DFT results

| Compound | Space group | System | Method | Remark | Maximum zone-center phonon frequency (no LO-TO splitting) [cm-1] | expt. |
|---|---|---|---|---|---|---|
| Cs2SeI4 | I4/mmm | -1.2% biaxial strain in the (001) plane | CHGNet 0.3.0+D3(BJ) (machine-learned potential) | without LO-TO splitting | 133 | - |
| Pt2Mo-type MoNi$_{2}$ | - | -4.5% biaxial strain in the (001) plane, other dimensions held | PBEsol | without LO-TO splitting | 322 | - |
| La2AgMg | Amm2 | - | HSE06 | without LO-TO splitting | 225 | - |
| monoclinic Cs$_{3}$KAuI$_{2}$Cl | Pm | on the lattice of Cs3RbAuI2Cl | PBEsol | without LO-TO splitting | 108 | - |
| tetragonal Ti-Nb-Pd compound TiNbPd$_{2}$ | P4/mmm | - | HSE06 | without LO-TO splitting | 275 | - |
| monoclinic Mo$_{3}$S$_{2}$SeTe$_{3}$ | Cm | - | rVV10 | without LO-TO splitting | 378 | - |
| orthorhombic In$_{5}$As$_{4}$Sb | Imm2 | - | PET-OMAD-S (machine-learned potential) | without LO-TO splitting | 217 | - |
| tetragonal YTaGe (yttrium tantalum germanide) | P4/nmm | - | r²SCAN | without LO-TO splitting | 208 | - |
| rhombohedral LaBiAl$_{2}$O$_{6}$ (lanthanum bismuth aluminum oxide) | R3 | +3% biaxial strain in the (0001) plane, other dimensions held | r²SCAN | without LO-TO splitting | 691 | - |
| hexagonal YPdP (yttrium palladium phosphide) | P6$_{3}$/mmc | +3% biaxial strain in the (0001) plane | PET-OMat-S (machine-learned potential) | without LO-TO splitting | 259 | - |
| tetragonal Au$_{2}$ZnSiTe$_{4}$ | I$\bar{4}$2m | - | r²SCAN | without LO-TO splitting | 327 | - |
| V2Mo3 | R-3m | - | PBEsol | without LO-TO splitting | 274 | - |
| hexagonal cadmium sulfide | - | -0.75% uniaxial strain along [1-100] | HISS+SOC | without LO-TO splitting | 308 | CdS (F-43m): highest zone-centre phonon 246 cm⁻¹ (film, 4.1 nm, 100 K, in situ resonant Raman) |
| D1a MoNi$_{4}$ | - | +1.5% biaxial strain in the (001) plane | r²SCAN | without LO-TO splitting | 256 | - |
| tetragonal KCdI$_{2}$Br | P4/mmm | - | PET-MAD-S 1.6 (machine-learned potential) | without LO-TO splitting | 157 | - |
| tetragonal Cu$_{2}$ZnPbSe$_{4}$ (copper zinc lead selenide) | I$\bar{4}$ | - | PET-OMat-S (machine-learned potential) | without LO-TO splitting | 194 | - |
| Cs2K2OIBr | I4mm | on the lattice of Cs2Rb2OIBr | PBEsol | without LO-TO splitting | 280 | - |
| cubic strontium germanate | - | at 10 GPa | r²SCAN | without LO-TO splitting | 690 | - |
| tetragonal Mg$_{5}$S$_{4}$Te | I$\bar{4}$m2 | +2% biaxial strain in the (001) plane | r²SCAN | without LO-TO splitting | 375 | - |
| orthorhombic Ta-Au compound TaAu | Cmcm | - | HSE06 | without LO-TO splitting | 179 | - |
| Pd2CuAl3 | P-3m1 | - | PET-OMat-S (machine-learned potential) | without LO-TO splitting | 275 | - |
| rhombohedral VFe$_{4}$AlSi$_{2}$ (vanadium iron aluminum silicide) | R$\bar{3}$m | -0.75% biaxial strain in the (10-10) plane | r²SCAN | without LO-TO splitting | 407 | - |
| trigonal CsAgHfF$_{6}$ (cesium silver hafnium fluoride) | P312 | +6.75% shear strain between [1-100] and [11-20] | HSE12 | without LO-TO splitting | 581 | - |
| trigonal Hf$_{2}$NbSe$_{2}$Te$_{4}$ | P3m1 | +0.5% uniaxial strain along [11-20] | r²SCAN+D3(BJ) | without LO-TO splitting | 250 | - |
| TaCo2Ga | Fm-3m | -2.4% biaxial strain in the (001) plane | r²SCAN | without LO-TO splitting | 250 | - |
| TiNbZn2 | P4/mmm | - | r²SCAN | without LO-TO splitting | 292 | - |
| hexagonal Y$_{2}$Ni$_{2}$Te (yttrium nickel telluride) | P$\bar{6}$m2 | +2% biaxial strain in the (0001) plane, other dimensions held | SevenNet-0 (machine-learned potential) | without LO-TO splitting | 152 | - |
| In3P2Sb | Imm2 | - | r²SCAN | without LO-TO splitting | 319 | In3P2Sb (alloy, F-43m): highest zone-centre phonon 295 cm⁻¹ (film, room-temperature Raman scattering) |
| tetragonal PbHg$_{4}$Se$_{2}$Te$_{3}$ | I$\bar{4}$m2 | - | PET-MAD-S 1.6 (machine-learned potential) | without LO-TO splitting | 147 | - |
| orthorhombic Hf-Ir-Cu compound HfIrCu | Cmcm | - | HSE06 | without LO-TO splitting | 232 | - |
| MnCo | Cmmm | - | PBEsol | not the ground state; doubtful; without LO-TO splitting | 278 | - |
| Pd8Zn | I4/mmm | - | PBEsol | without LO-TO splitting | 214 | - |